Simulation summary

Calculations on magnesium peroxide (Pa-3, no. 205) (ε_biax = -4.5% in the (001) plane, all other strains zero) with SevenNet-0 (machine-learned potential) (remark: without LO-TO splitting) yield a maximum zone-center phonon frequency (no LO-TO splitting) of 707 1/cm.
Calculations on palladium silicide (Pd3Si2) (R-3m, no. 166) with TM yield a N(E) within ~0.2 eV of E_F of 0.463 states/eV per atom.
Calculations on ordered Sc0.4Ga0.4Al0.2N (R3m, no. 160) with r2SCAN+rVV10 yield a hole effective mass (harmonic mean over directions) of 0.737 m0.
With r2SCAN meta-GGA, we obtain for gallium nitride (biaxial ε_∥ = +2%, (10-10) plane) a V/N of 12 Å³ per atom. In the lab, unstrained GaN (P63mc) shows a volume of 11.52 Å³/atom (diffraction).
Calculations on scandium gold oxide (ScAuO2) (P6_3/mmc, no. 194) with PBE0+SOC yield a computed minimum direct energy gap of 3.403 eV.
Calculations on strontium titanium tin oxide (Sr3TiSn2O9) (P-3m1, no. 164) with HSE06 hybrid DFT yield a V/N of 13 Å³ per atom.
Calculations on potassium mercury telluride (K2HgTe2) (I4/mmm, no. 139) with MACE-MPA-0 (machine-learned potential) (remark: doubtful: it relaxed to a cell whose proportions differ from the given one's by over 8%) yield a bulk modulus K of 9 GPa.
With DFT-LDA, we obtain for sodium tin zirconium telluride (Na2SnZrTe4) (P2/m, no. 10) a lowest ω_opt(Γ) (< 0 if imaginary) of 33.67 1/cm.